Calculated properties

formula & space group & case & theory & result & experiment \\
\hline
ordered Hf$_{0.25}$Zr$_{0.25}$Ti$_{0.5}$NbGe & Amm2, no. 38 & - & DFT (LDA) & theoretical energy band gap 0.00 eV & - \\
In$_{3}$AuPt$_{2}$Y$_{3}$ & P-62m, no. 189 & - & DFT-r2SCAN & formation energy from the elements -1.05 eV/atom & - \\
spinel ZnGa2O4 & Fd-3m & +1.6% uniaxial strain along [001], other dimensions held & DFT-HSE06 & ⟨d$_{NN}$⟩ 1.995 Å; shortest center-to-vertex distance in the Zn coordination polyhedron 1.995 Å; first-shell Zn bond distance (max.) 1.995 Å & - \\
La2PdAs2 & P63/mmc & +1% biaxial strain in the (0001) plane & DFT-PBEsol & atomic volume 24.7 Å³/atom & - \\
Ir$_{2}$W & C2/m, no. 12 & - & DFT-PBEsol & atomic volume 14.5 Å³/atom & - \\
WMoCo8Al2 & P3m1 & - & DFT-r2SCAN & magnetization M 1.16 μ_B/atom & - \\
ZrCu$_{2}$Cs$_{2}$Te$_{4}$ & C222, no. 21 & (001) plane strained biaxially by -2.25%, remaining dimensions unchanged & revM11 & theoretical minimum direct band gap 6.772 eV & - \\
Ni3Se4 & Fd-3m & - & DFT-HSE06 & atomic volume 17.2 Å³/atom & Ni3Se4 (C2/m): volume 16.79 Å³/atom (diffraction) \\